Computed values

Formula; Space group; Case; experimental value; Method; Remark; Result
ScRhPt₂; P4/mmm; -; -; HSE06; doubtful: it includes the strain energy of another functional's geometry; formation energy per atom -1.08 eV atom⁻¹
wurtzite boron monoarsenide; -; (101̄0) plane strained biaxially by +0.5%; unstrained BAs (F-43m): volume 13.63 Å³/atom (diffraction); BEEF-vdW; -; mean atomic volume 14.2 Å³ per atom
CoNi₃Ag₂; P2/m; -; -; EAM (force field); -; "Voigt–Reuss–Hill shear modulus 38.28 GPa; polycrystalline Young's modulus (Hill) 104.5 GPa; isotropic Poisson ratio (VRH) 0.365; aggregate compressional wave velocity VP 4.406 km/s; polycrystalline transverse sound velocity 2.032 km/s; θD from the mean sound velocity 286.6 K"
Sr2CdAs2; Cmc21; -; volume 28.52 Å³/atom (150 K, diffraction); HISS; -; mean atomic volume 28.9 Å³ per atom
half-Heusler HfRhBi; -; -; -; LDA; -; "harmonic mean of the directional hole effective masses 0.265 m₀; Voigt–Reuss–Hill shear modulus 58.13 GPa; polycrystalline Young's modulus (Hill) 154.4 GPa; elastic constant C11 227.6 GPa; elastic constant C12 111.3 GPa"
Sr₂HfO₄; Pbam; (001) plane strained biaxially by +3%; -; r²SCAN+D3(BJ)-ATM; -; "E_strained − E_unstrained 20.17 meV/atom; average in-plane stress (tensile positive) 6.983 GPa"
TiAgZnSn; P4mm; -; -; GAM; -; formation energy per atom -0.08 eV atom⁻¹
copper(I) chromite; Cmcm; under an applied pressure of 1.5 GPa; -; PBEsol; -; total magnetic moment per atom 0.00 μB per atom
gray elemental selenium; -; +1.5% strain applied along the [11̄00] axis; unstrained Se (P3221): smallest direct gap 1.95 eV (at an unstated temperature); MS-B86bl; -; calculated minimum vertical band gap 1.843 eV
Ti₂CuAl₃; Cmmm; -; -; HSE06; without LO-TO splitting; highest Γ-point phonon frequency 360 cm-1
Li₂CdSnS₄; I4̄2m; (001) plane strained biaxially by +3%; -; MACE-MPA-0+D3(BJ) (machine-learned potential); -; "E_strained − E_unstrained 5.575 meV/atom; average in-plane stress (tensile positive) 1.294 GPa"
GaAl₄N₅; I4̄; -; -; r²SCAN; without LO-TO splitting; highest Γ-point phonon frequency 736 cm-1